{"formula": "Ni2GeO4", "sg": "Fd-3m", "case": "at 12 GPa", "xc": "HSE06", "largest on-site spin moment [μB]": 1.727, "lab value": "Ni2GeO4 (spinel, Fd-3m) at ambient pressure: ordered moment = 2.2 μB (for Ni, neutron diffraction)"}
{"formula": "BaMoAsO6", "sg": "No. 149", "xc": "r2SCAN", "largest on-site spin moment [μB]": 0.590}
{"formula": "La6IrO12", "sg": "R-3", "case": "+2.4% uniaxial strain along [0001], other dimensions held", "xc": "r2SCANh", "largest on-site spin moment [μB]": 1.467, "energy difference ΔE with respect to the unstrained lattice [meV atom⁻¹]": 5.596, "axial stress under uniaxial loading (tensile positive) [GPa]": 4.462}
{"formula": "NaEuS2", "sg": "No. 166", "xc": "HSE12s", "largest on-site spin moment [μB]": 5.941}
{"formula": "Fr2MoAgCl6", "sg": "No. 225", "case": "on the lattice of Fr2MoAgBr6", "xc": "HSE06", "largest on-site spin moment [μB]": 2.375}
{"formula": "InGeCrF6", "sg": "No. 143", "case": "+0.75% uniaxial strain along [11-20]", "xc": "LDA", "largest on-site spin moment [μB]": 2.698}
{"formula": "CoSnCl5F", "sg": "No. 1", "case": "at 2 GPa", "xc": "PBEsol+U", "largest on-site spin moment [μB]": 2.692}
{"formula": "VZn3", "sg": "No. 225", "xc": "HISS", "remark": "doubtful: differences from other cells or methods may come from unequal k-meshes, smearings or other settings", "largest on-site spin moment [μB]": 2.499}
{"formula": "V3S2Se3Te", "sg": "Cm", "xc": "HSE06+D3(BJ)", "largest on-site spin moment [μB]": 1.150}
{"formula": "Ba2LaRuO6", "sg": "No. 148", "case": "+0.75% biaxial strain in the (0001) plane", "xc": "HISS", "remark": "not the ground state", "largest on-site spin moment [μB]": 1.982, "energy difference ΔE with respect to the unstrained lattice [meV atom⁻¹]": 1.130, "mean biaxial stress (tension positive) [GPa]": 1.575, "lab value": "unstrained Ba2LaRuO6 (P-1): ordered moment = 1.96 μB (powder, for Ru, neutron diffraction)"}
{"formula": "cubic double perovskite Sr2MnTeO6", "xc": "HSE06", "remark": "not the ground state", "largest on-site spin moment [μB]": 4.369}
{"formula": "BaV2F6", "sg": "No. 162", "xc": "M06-SX", "remark": "not the ground state", "largest on-site spin moment [μB]": 2.750}